Calculated properties

* Ag2CeAs2 in P-3m1: DFT-PBE ΔEf -0.6 eV per atom
* Al2 In1 N6 Sc3 in Cm, #8: DFT (LDA) (remark: doubtful: it includes the strain energy of another functional's geometry) ΔEf -1.6 eV per atom
* Cd4 S1 Se1 Te2 in C2/m, #12: DFT-PBE ΔEf -0.4 eV per atom
* Au1 Bi4 Gd2 in P4̄m2, #115: DFT-PBEsol ΔEf -0.6 eV per atom
* Ge1 O5 W1 in I4mm, #107: DFT-PBE (remark: doubtful: it includes the strain energy of another functional's geometry) ΔEf -1.7 eV per atom
* Ag1 Cu1 In1 Ni3 in P3m1, #156: DFT-PBE (remark: doubtful: it includes the strain energy of another functional's geometry) ΔEf 0.1 eV per atom
* Cl6 K2 Pb1 Sn1 in P4/mmm, #123: PET-OMat-S (machine-learned potential) ΔEf -1.6 eV per atom
* Mg2 S1 Se5 Zn4 in P3m1, #156: DFT-PBE ΔEf -0.9 eV per atom
* Hf1 Pt1 Se4 in P2/m, #10: rev-vdW-DF2 (remark: doubtful: it includes the strain energy of another functional's geometry) ΔEf -0.8 eV per atom
* KPS3 in C2/m: DFT-PBE ΔEf -0.7 eV per atom
* In1 Mn3 Na2 O8 in R3̄m, #166: PBE+U ΔEf -1.9 eV per atom
* Al3 Hg1 La1 in I4mm, #107: AM05 ΔEf -0.5 eV per atom
* F1 Hg1 I1 in P4̄m2, #115: PET-MAD-S 1.6+D3(BJ) (machine-learned potential) ΔEf -1.0 eV per atom
* Al1 Co1 Cu1 Ni1 in P4mm, #99: MACE-MPA-0 (machine-learned potential) ΔEf -0.1 eV per atom
* Fe6CoPtNi2 in P4mm: DFT-PBEsol ΔEf 0.0 eV per atom
* Ca1 Mn2 O4 in C2/c, #15: revPBE (remark: doubtful: it includes the strain energy of another functional's geometry) ΔEf -2.0 eV per atom
* fluorite-type PtAl2 in Fm-3m: PET-OMAD-S (machine-learned potential) ΔEf -0.9 eV per atom [experiment: formation enthalpy = -252 kJ/mol (quoted from the de Boer and Pretorius compilations)]
* Cd1 Te1 in P6₃/mmc, #194: PBE+D3(BJ) ΔEf -0.2 eV per atom [experiment: Cd1 Te1 (F-43m): formation enthalpy = -92.5 kJ/mol (single crystal, 298 K)]
* Al1 As1 Ga1 Sb1 in P3m1, #156: DFT (LDA) ΔEf -0.2 eV per atom
* Mo2 O7 Pb3 in I4/mmm, #139: DFT-PBE (remark: doubtful: it includes the strain energy of another functional's geometry) ΔEf -1.4 eV per atom
* O6 Pb2 Se1 Te1 in Pm, #6: DFT-PBEsol ΔEf -1.1 eV per atom
* Hf3 O8 Ti1 in Pm3̄m, #221: DFT (r2SCAN) ΔEf -3.6 eV per atom
* LaYO3 in Cm: DFT (r2SCAN) ΔEf -3.8 eV per atom
* GeSn2 in I-4m2: PET-OMat-S (machine-learned potential) ΔEf 0.0 eV per atom
* Ge3 P8 Si3 in P6̄, #174: DFT-PBEsol ΔEf 0.2 eV per atom
* Si1 Sn1 in F4̄3m, #216: PET-OMAD-S (machine-learned potential) ΔEf 0.1 eV per atom
* As1 Br1 Cd2 in P3m1, #156: PBE+D3(BJ) ΔEf -0.2 eV per atom
* Mn1 Ni1 in R3̄m, #166: AM05 (remark: doubtful: it includes the strain energy of another functional's geometry) ΔEf 0.1 eV per atom
* Au1 C1 Ge1 Nb1 in R3m, #160: DFT (LDA) (remark: doubtful: it includes the strain energy of another functional's geometry) ΔEf 0.3 eV per atom
* cubic perovskite BaRuO3 in Pm-3m: DFT-PBEsol ΔEf -1.8 eV per atom
* SnSi4C5 in R3m: DFT-PBEsol ΔEf 0.0 eV per atom
* Al1 As1 Bi1 Ga1 in I2₁2₁2₁, #24: DFT (LDA) ΔEf -0.2 eV per atom